* CdCu₂SiS₂Te₂ (C2), +2% uniaxial strain along [001]: BEEF-vdW E(ε) − E(0) 1.202 meV atom⁻¹, uniaxial stress (tension positive) 0.832 GPa
* Mn₅Cd₂Te₇ (R3m): MACE-MPA-0 (machine-learned potential) (remark: not the ground state) B0 40 GPa
* β-gallium(III) nitride, -1.6% biaxial strain in the (001) plane: GGA-PBEsol atomic volume 11.2 Å^3/atom [observed: unstrained GaN (P63mc): volume 11.52 Å³/atom (diffraction)]
* SnPb₅S₄Se₂ (P-3m1): SevenNet-l3i5 (machine-learned potential) atomic volume 27.7 Å^3/atom